Computed values

r2SCAN meta-GGA predicts that Mo4TaZr3C8 (P6_3/mmc, #194) has a volume of 11.2 Å³ per atom.

In the lab, SrO2 (I4/mmm) shows a volume of 13.76 Å³/atom (diffraction). r2SCAN+rVV10 gives strontium peroxide (Pnma, #62) a volume of 14.9 Å³ per atom.

r2SCAN meta-GGA gives La2NbVO6 (P21/c) a volume of 12.9 Å³ per atom.

r2SCAN+rVV10 gives Hg3Sb4Te4F28 (P-1, #2) a volume of 16.2 Å³ per atom.

r2SCAN meta-GGA predicts that Ti5C3N (R3m, #160) has a volume of 11.0 Å³ per atom.

r2SCAN meta-GGA predicts that ZrCa2O2 (P4/nmm, #129) has a volume of 16.0 Å³ per atom.

r2SCAN meta-GGA gives Ni5Si3 (Pbam, #55) a volume of 10.7 Å³ per atom.

r2SCAN meta-GGA gives ordered Hf0.25Ti0.75C (R-3m, #166) a volume of 10.7 Å³ per atom.

r2SCAN+rVV10 gives Al2Ga2Ge4TeSe3 (R3m, #160) a volume of 25.0 Å³ per atom.

r2SCAN meta-GGA gives AgThSbO (P4/nmm, #129) a volume of 20.6 Å³ per atom.

r2SCAN+U predicts that TaScMn2O6 (R3, #146) has a volume of 11.6 Å³ per atom.

r2SCAN meta-GGA gives Ta3Hf13N16 (Pm-3m, #221) a volume of 11.4 Å³ per atom.

r2SCAN meta-GGA gives TaHf5N6 (C2/m, #12) a volume of 11.4 Å³ per atom.

r2SCAN meta-GGA gives Be4MgSrAs4 (P-3m1, #164) a volume of 17.4 Å³ per atom.

Experimentally, SiC (R3m) has a volume of 10.33 Å³/atom (diffraction). r2SCAN meta-GGA predicts that silicon carbide (Pnnm, #58) has a volume of 10.4 Å³ per atom.

r2SCAN meta-GGA gives lithium indium oxide (R-3m, #166) a volume of 10.9 Å³ per atom.

r2SCAN meta-GGA gives Zr6C5Sb2 (P-3m1, #164) a volume of 16.9 Å³ per atom.

r2SCAN meta-GGA gives ZrCe2N3 (P-3m1, #164) a volume of 14.6 Å³ per atom.

r2SCAN meta-GGA predicts that Zr3Te (P4_2/n, #86) has a volume of 22.9 Å³ per atom.

r2SCAN meta-GGA predicts that Co4Ge (P2_13, #198) has a volume of 11.5 Å³ per atom.

r2SCAN+D4 gives YAgThTe4 (P2/m) a volume of 34.9 Å³ per atom.

r2SCAN meta-GGA predicts that Zr2Ta4InC4Bi (P3m1, #156) has a volume of 15.8 Å³ per atom.

As measured, Cr2B (I4/mcm) has a volume of 9.67 Å³/atom (diffraction). GGA-PBEsol gives dichromium boride (I4/mcm, #140) a volume of 9.1 Å³ per atom.

r2SCAN meta-GGA predicts that ScCu2YS4 (P2_1/m, #11) has a volume of 19.4 Å³ per atom.

r2SCAN+rVV10 gives CdKAs (P4/nmm, #129) a volume of 26.9 Å³ per atom.

r2SCANh predicts that In16Mo8O47Se (Pm) has a volume of 12.5 Å³ per atom.

r2SCAN meta-GGA gives SnInNaO4 (Pmc2_1, #26) a volume of 12.3 Å³ per atom.

HSE06 hybrid DFT predicts that zinc blende germanium carbide has a volume of 11.9 Å³ per atom.

r2SCAN meta-GGA gives AlGaZnHf (Pmmm, #47) a volume of 16.2 Å³ per atom.

r2SCAN meta-GGA gives Al4GeSe2 (R-3m, #166) a volume of 24.5 Å³ per atom.

r2SCAN meta-GGA gives Ir2GaAl (P4/mmm) a volume of 13.6 Å³ per atom.

HSE06 hybrid DFT gives AlBeB3O7 (C222_1, #20) a volume of 7.3 Å³ per atom.